Simulation summary

HSE06@PBE gives Ca substituting for Hg in cubic perovskite CsHgF3 (Pm-3m) (1 in 7) a calculated widest band gap in the vicinity of the Fermi level of 3.016 eV and a calculated highest occupied to lowest unoccupied eigenvalue gap of 3.016 eV. GGA-PBE gives Hg2SSe (P3m1) a calculated widest band gap in the vicinity of the Fermi level of 0.210 eV and a calculated highest occupied to lowest unoccupied eigenvalue gap of 0.000 eV. HSE06 predicts that a neutral Se vacancy (V_Se) in a sheet of Ga2SeS (calculated in a cell of 36 atoms) (remark: doubtful: the k-mesh, or the interpolation on it, may be too coarse) has a calculated widest band gap in the vicinity of the Fermi level of 1.482 eV and a calculated highest occupied to lowest unoccupied eigenvalue gap of 1.482 eV. GGA-PBE gives W substituting for Mo in MoO3-II (P21/m) (1 in 8) a calculated widest band gap in the vicinity of the Fermi level of 1.489 eV and a calculated highest occupied to lowest unoccupied eigenvalue gap of 1.489 eV. In experiments on undoped MoO3 (Pnma), the optical gap is 3.05 eV (approximate). B3LYP predicts that a neutral Hf vacancy (V_Hf) in HfZrO4 (P-4m2) (calculated in a cell of 24 atoms) has a calculated widest band gap in the vicinity of the Fermi level of 2.928 eV, a calculated highest occupied to lowest unoccupied eigenvalue gap of 2.205 eV, a net spin magnetisation per cell of 4 μB and a largest local spin magnetic moment μ_spin of 0.682 μB. HSE06 gives LuScSi2O7 (C2) a calculated widest band gap in the vicinity of the Fermi level of 6.754 eV and a calculated highest occupied to lowest unoccupied eigenvalue gap of 6.754 eV. PBE+D3(BJ) gives Sb substituting for Te in Mo2Se3Te (P-3m1) (1 in 6) (remark: doubtful) a calculated widest band gap in the vicinity of the Fermi level of 0.463 eV. Experiment gives Mo2Se3Te (alloy, P63/mmc) an optical gap of 1.42 eV (1 layer, photoluminescence peak). GGA-PBEsol predicts that P substituting for O (site 4 of 8) in HfZrTi2O8 (Pmm2) (1 in 16) has a calculated widest band gap in the vicinity of the Fermi level of 0.676 eV and a calculated highest occupied to lowest unoccupied eigenvalue gap of 0.676 eV. PBEsol+D3(BJ) gives a neutral N vacancy (V_N) in InAlN2 (I-42d) (calculated in a cell of 32 atoms) a calculated widest band gap in the vicinity of the Fermi level of 1.787 eV and a calculated highest occupied to lowest unoccupied eigenvalue gap of 0.000 eV. Measurements on Al0.5In0.5N (alloy, wurtzite, P63mc) find an optical gap of 2.56 eV (film, sputtered on sapphire, degenerate n-type 10^20-10^21 cm-3, Burstein-Moss shifted). GGA-PBEsol predicts that Fe substituting for Pt in half-Heusler ScPtSb (F-43m) (1 in 8) has a calculated widest band gap in the vicinity of the Fermi level of 0.738 eV and a calculated highest occupied to lowest unoccupied eigenvalue gap of 0.000 eV. GGA-PBE predicts that Cd replacing Li (Cd_Li) (6-fold site) in α-Li3N (sublattice concentration 1/24) has a calculated widest band gap in the vicinity of the Fermi level of 0.805 eV and a calculated highest occupied to lowest unoccupied eigenvalue gap of 0.000 eV. Experiment gives undoped Li3N (P6/mmm) a band gap of 2.2 eV (300 K). RPBE+D3 predicts that InGa3N4 (P3m1) has a calculated widest band gap in the vicinity of the Fermi level of 0.786 eV and a calculated highest occupied to lowest unoccupied eigenvalue gap of 0.786 eV. Experimentally, InGa3N4 (alloy, P63mc) has a band gap of 2.55 eV (film, 105 nm, 295 K, optical transmission).